DFT results

KBiHf2O6 (space group P4/mmm) | PBE0 | calculated VBM–CBM gap: 4.1 eV
orthorhombic MgPb2S2Se (space group Imm2), under biaxial strain of -4.5% in the (001) plane, other dimensions fixed | PBEsol (remark: doubtful: the gap is so narrow that the bands may be crossed or inverted) | calculated lowest direct bandgap: 0.447 eV
rhombohedral InGaO3 (space group R3) | PBE | atomic volume: 13 Å^3/atom [observed: InGaO3 (P63/mmc): volume 11.42 Å³/atom (diffraction)]
monoclinic TiPt2PdSi4 (space group Pm) | r2SCAN | unit cell dimension a: 5.555 Å | unit cell dimension b: 3.522 Å | unit-cell parameter c: 6.222 Å | calculated density: 8.959 g/cm3 | mean distance to the closest neighbouring atom: 2.454 Å | β angle of the conventional unit cell: 90.35 degrees
monoclinic ScAlGa2O6 (space group Cm) | MACE-MPA-0 (machine-learned potential) | heat of formation: -2.6 eV/atom
orthorhombic Se (space group Pmma), ε_biax = +0.75% in the (010) plane | PBEsol | atomic volume: 22 Å^3/atom [observed: unstrained Se (P21/c): volume 28.47 Å³/atom (173 K, diffraction)]
tetragonal LaYV2O6 (space group P4/mmm) | PET-OMat-S (machine-learned potential) | frequency of the lowest Γ-point optical mode (negative values denote imaginary frequencies): -253.7 cm-1
monoclinic Cu2PbO2 (space group C2/c) | PBE0 | calculated VBM–CBM gap: 2.4 eV [observed: band gap 1.7 eV (powder, optical measurement)]